Simulation summary

Compound; Symmetry; System; experiment; Theory; Remark; Highest phonon wavenumber at q = 0 (without LO–TO splitting) [cm-1]
hexagonal Au2Ga; P63/mmc, no. 194; -; -; PET-OMat-S (machine-learned potential); without LO-TO splitting; 148
monoclinic Be3ZnSeTe3; Pm, no. 6; (100) in-plane biaxial strain of +2%, no out-of-plane cell relaxation; -; PET-OMAD-S (machine-learned potential); without LO-TO splitting; 501
orthorhombic CaLaPdZn2; Imm2, no. 44; (100) in-plane biaxial strain of +2.4%, no out-of-plane cell relaxation; -; DFT (PBEsol); without LO-TO splitting; 206
triclinic ordered Mg0.5Cd0.5SnPAs; P1, no. 1; under uniaxial strain of +3% in the [100] direction, other dimensions fixed; -; DFT (PBEsol); without LO-TO splitting; 334
trigonal InSiS3; P-31m, no. 162; (0001) in-plane biaxial strain of +1%, no out-of-plane cell relaxation; -; rVV10; without LO-TO splitting; 549
scheelite-type BaMoO4; I41/a, no. 88; -; highest zone-centre phonon = 892 cm⁻¹ (spontaneous Raman); DFT (PBEsol); without LO-TO splitting; 892
SnSi3Ge4; P3m1; at 1.5 GPa; -; CHGNet 0.3.0 (machine-learned potential); without LO-TO splitting; 322
tetragonal ordered Sn0.5Si0.5S2; I-4, no. 82; -; -; r2SCAN meta-GGA; without LO-TO splitting; 528
monoclinic ordered In0.75Ga0.25Se0.25S0.75; Pm, no. 6; (001) in-plane biaxial strain of -3%; -; PET-OMat-S (machine-learned potential); without LO-TO splitting; 326
orthorhombic ordered Mg0.25Zn0.75Se0.75Te0.25; Amm2, no. 38; (001) in-plane biaxial strain of -1.5%; -; DFT (PBEsol); without LO-TO splitting; 293
orthorhombic ordered Hg0.75Zn0.25S; Amm2, no. 38; pressurized to 2 GPa; -; Stillinger-Weber (force field); without LO-TO splitting; 431
MgLaPd2Al; I-4m2; -; -; DFT (PBEsol); without LO-TO splitting; 311